First-principles data

Within PET-OMat-S (machine-learned potential), EuZn3 [Fm-3m] is found to have a polycrystalline longitudinal elastic wave velocity vl of 2.849 km s⁻¹, a speed of sound (shear waves, polycrystal) of 1.087 km s⁻¹ and an elastic-constant Debye temperature TD of 136.1 K.
Ni7Pd [Fm-3m] was studied in MACE-MPA-0 (machine-learned potential), where its polycrystalline longitudinal elastic wave velocity vl equals 5.955 km s⁻¹, its speed of sound (shear waves, polycrystal) equals 3.147 km s⁻¹ and its elastic-constant Debye temperature TD equals 463.2 K.
rock-salt ScS [Fm-3m] was studied in PET-OMAD-S (machine-learned potential), where its polycrystalline longitudinal elastic wave velocity vl equals 6.971 km s⁻¹, its speed of sound (shear waves, polycrystal) equals 3.938 km s⁻¹ and its elastic-constant Debye temperature TD equals 506.9 K.
B2 TiCo [Pm-3m] was studied in PBE, where its polycrystalline longitudinal elastic wave velocity vl equals 6.144 km s⁻¹, its speed of sound (shear waves, polycrystal) equals 3.169 km s⁻¹ and its elastic-constant Debye temperature TD equals 446.5 K. When TiCo (Pm-3m) is measured, the Debye temperature is 400 K (from elastic constants, quoted from Siethoff).